Formula	Space group	System	Method	Remark	Result	experimental value
CB$_{4}$Cl$_{6}$O	R3m	under 1.5 GPa pressure	HSE06+D3	-	calculated minimum vertical band gap 5.372 eV	-
Sc$_{3}$VC$_{2}$P$_{2}$	P-3m1	-	HSEsol	-	mean atomic volume 13.8 Å³/atom	-
NaFeBi$_{2}$O$_{6}$	R3	-	r²SCAN	-	formation energy -1.38 eV atom⁻¹	-
CoRuAl	P3m1	on the lattice of CoAgAl	LDA	-	magnetization M 0.51 μB/atom	-
Fe$_{3}$Co$_{4}$Si	I4/mmm	-	HSE	-	magnetization M 2.00 μB/atom	-
chalcopyrite CuGaS$_{2}$	-	-	CHGNet 0.3.0 (machine-learned potential)	-	mean atomic volume 19.1 Å³/atom	volume 18.75 Å³/atom (diffraction)
In$_{2}$Al$_{3}$As$_{4}$P	I-4m2	-	HSE	-	volumetric mass density 4.369 g/cm^3; ⟨d$_{NN}$⟩ 2.480 angstrom; unit cell dimension a 4.097 angstrom; c-axis lattice parameter 29.04 angstrom; average nearest-neighbor distance at the 4-coordinate P site 2.422 angstrom	-
WIr$_{2}$Co	Amm2	-	r²SCAN	-	magnetization M 0.32 μB/atom	-
Ni2In-type SrF$_{2}$	-	under 6 GPa pressure	LDA	-	mean atomic volume 12.2 Å³/atom	SrF2 (Fm-3m) at ambient pressure: volume 15.54 Å³/atom (diffraction)
MgZn$_{2}$InGaO$_{6}$	Pm	-	r²SCAN	-	shortest In–neighbor distance in the first coordination shell 1.995 angstrom; longest In–neighbour distance in the first coordination sphere 2.240 angstrom	-
AgPtAu$_{6}$	I4/mmm	ε$_{biax}$ = +1.5% in the (110) plane	PET-OMat-S (machine-learned potential)	-	ΔE vs. the undeformed cell 1.390 meV per atom; average of the two in-plane principal stresses (tension taken as positive) 0.940 GPa	-
OsCl$_{4}$	Cmmm	ε$_{biax}$ = -1% in the (001) plane	HSE06+D3	-	magnetization M 0.00 μB/atom	-
LuIn$_{3}$	Pm-3m	in the unit cell of NpIn$_{3}$	SevenNet-l3i5 (machine-learned potential)	-	longitudinal sound speed in the polycrystalline material 2.633 km s⁻¹; transverse acoustic velocity v$_{T}$ in polycrystalline form 1.067 km s⁻¹; θ$_{D}$ from the mean sound velocity 122.9 K	unstrained LuIn3 (AuCu3 type, Pm-3m): Debye temperature 151 K (single crystal, Bloch-Grüneisen fit to resistivity)
CaAuZn2Ga	I4mm	-	MGGAC	-	electronic DOS in a window of about ±0.2 eV centered on the Fermi energy 0.444 states/eV per atom	-
Na$_{2}$TiN$_{2}$	P-3m1	in the unit cell of Cu$_{2}$TiN$_{2}$	HISS	doubtful: the result may have an error that comes from the set-up or the analysis	elastic stiffness constant C$_{44}$ 64.35 GPa	-
Ba2SnBi2	Immm	-	GGA-PBEsol	-	calculated band gap E$_{g}$ 0.00 eV	-
zircon-type LuAsO$_{4}$	-	-	LDA	-	calculated minimum vertical band gap 3.838 eV	-
HfFeIr$_{2}$Co$_{2}$Al$_{2}$	P-4m2	-	SOGGA	doubtful: it includes the strain energy of another functional's geometry	formation energy -0.57 eV atom⁻¹	-
Mg$_{4}$Sn$_{2}$STe$_{5}$	P3m1	-	HSE03+SOC	-	mean atomic volume 26.9 Å³/atom	-
PdAu$_{5}$Ag$_{4}$	Cmmm	-	HSE	-	mean atomic volume 17.3 Å³/atom	-
Sc6WO12	R-3	+2.4% biaxial strain in the (0001) plane	GGA-PBEsol	-	mean atomic volume 11.6 Å³/atom	unstrained Sc6WO12 (R-3): volume 11.66 Å³/atom (diffraction)
Pb$_{3}$O$_{4}$	Pbam	ε$_{biax}$ = +0.5% in the (001) plane	r2SCAN+rVV10	-	directionally averaged hole effective mass (harmonic mean) 0.464 mₑ; ΔE vs. the undeformed cell 0.255 meV per atom; average of the two in-plane principal stresses (tension taken as positive) 0.453 GPa	-
Ba$_{4}$PtSeI$_{2}$	P2/m	-	MACE-MPA-0 (machine-learned potential)	-	mean atomic volume 40.8 Å³/atom	-
Sc$_{4}$O	Cmce	-	TM	-	formation energy -1.20 eV atom⁻¹	-